Simulation summary

| formula | space group | case | observed | functional | remark | result |
|---|---|---|---|---|---|---|
| CsRbOsO₄(100) slab | I4̄ | 16.6 Å thin film | - | HSEsol+SOC | - | VBM depth below vacuum 5.1 eV |
| Cu₂GaAlS₄ | I4̄2m | chlorine-on-sulfur substitution, 1-in-16 replacement | - | r2SCAN+D4 | - | computed E_LUMO − E_HOMO 0.000 eV |
| Fr2Pd3Te4 | Fmmm | (110) surface, 11.9 Å film | - | r2SCAN+SOC | doubtful: it includes the strain energy of another functional's geometry | E_surf 0.5 J m-2 |
| NbW3S6Se2 | P-6m2 | neutral Se-on-W antisite (site 2 of 2), 36-atom cell | - | rVV10 | - | density of states within about 0.4 eV of the Fermi energy 0.309 states/eV per atom |
| WCo₅(101̄0) slab | P6̄2m | 15.1 Å thin film | - | PBEsol | - | density of states within about 0.2 eV of the Fermi energy 1.207 states/eV per atom; DOS spin polarization near EF -34.43 %; largest local spin magnetic moment μ_spin 1.454 μB |
| BaCuSnSb | Cmcm | - | - | PBEsol | - | computed band gap 0.0 eV |
| RbK2OsO4 | I-4m2 | (100) surface, 6.3 Å film | - | PBEsol | - | electron affinity χ 2.9 eV |
| L12 Pt₃In | - | nickel-on-platinum substitution, 1-in-24 replacement | - | r2SCAN+rVV10 | - | density of states within about 0.4 eV of the Fermi energy 0.703 states/eV per atom |
| CSn₂Pb | Pmn2₁ | - | - | r2SCAN | - | density of states within about 0.4 eV of the Fermi energy 0.382 states/eV per atom |
| YNiIn2 | Cmcm | Co substituting for Ni, 1 in 8 | - | r2SCAN | - | lattice parameter a 4.302 Å; cell length b 10.46 Å; c 7.316 Å; average distance from the dopant site to its 9 nearest neighbors 2.798 Å; volumetric strain based on volume per atom -0.021 % |
| AlN(110) slab | P4₂/mnm | 5.6 Å thin film | AlN (F-43m): smallest direct gap = 5.93 eV (film, spectroscopic ellipsometry) | HSE06 | - | computed Eg^dir 3.203 eV |
| SrHOI(112̄0) slab | P6₃mc | 8.4 Å thin film | - | HSE06 | - | E_surf 0.3 J m-2 |
| Ba2SrS3 | Immm | (100) surface, 11.0 Å film | - | r2SCAN+D4 | - | electron affinity χ 1.8 eV |
| FeRuZn₆ | Cmcm | - | - | PET-OMat-S (machine-learned potential) | not the ground state | incompressibility 123 GPa |
| FeAs₄(001) slab | C2/m | 4.6 Å thin film | - | HSE06 | - | density of states within about 0.2 eV of the Fermi energy 0.183 states/eV per atom; DOS spin polarization near EF 62.02 %; largest local spin magnetic moment μ_spin 2.277 μB |
| BiAlTe₃ | P2₁/m | - | - | PET-MAD-S 1.6 (machine-learned potential) | - | volume per atom 38 Å3/atom |
| RbO₄I(001) slab | I4₁/a | 9.7 Å thin film | - | HSE06 | doubtful: two programs disagree under PBEsol | computed Eg^dir 4.860 eV |
| SrNbIr | P4/nmm | tungsten-on-niobium substitution, 1-in-8 replacement | - | PBEsol | - | density of states within about 0.4 eV of the Fermi energy 0.785 states/eV per atom |
| Hf₂ZrNbN₄ | P6̄m2 | titanium-on-zirconium substitution, 1-in-4 replacement | - | LDA | - | density of states within about 0.4 eV of the Fermi energy 0.357 states/eV per atom |
| Ra₂LuMoO₆ | I4/mmm | phosphorus-on-oxygen substitution, 1-in-18 replacement | - | HSE06 | - | density of states within about 0.4 eV of the Fermi energy 0.266 states/eV per atom |
| TiNi2Al5 | P2/m | In substituting for Al (site 3 of 4), 1 in 20 | - | LDA | doubtful: it includes the strain energy of another functional's geometry | energy of substitution 0.9 eV |
| In₆PAs₂Sb₃ | P3m1 | carbon-on-phosphorus substitution, 1-in-4 replacement | - | r2SCAN | - | lattice parameter a 4.412 Å; c 21.90 Å; average distance from the dopant site to its 4 nearest neighbors 2.293 Å; volumetric strain based on volume per atom -1.829 % |
| LaIrGe2 | - | (001) film, about 9 Å thick | - | optB86b-vdW | - | E_vac − EF 4.2 eV |
| Sn3Si5C6Ge2 | R3m | N substituting for C (site 3 of 6), 16.7% N | - | LDA | - | density of states within about 0.4 eV of the Fermi energy 0.209 states/eV per atom |